hexagonal NbC in P-6m2 by DFT-PBEsol → volume per atom 11.3 Å3/atom; vs expt.: NbC (Fm-3m): volume 11.16 Å³/atom (diffraction)
tetragonal HfTaSi in I4/mmm by DFT-PBEsol → volume per atom 17.4 Å3/atom
orthorhombic NiCu6Ge in Amm2 by DFT-r2SCAN → volume per atom 11.7 Å3/atom
tetragonal TaNi6Ga in P4/mmm by DFT-PBEsol → volume per atom 11.4 Å3/atom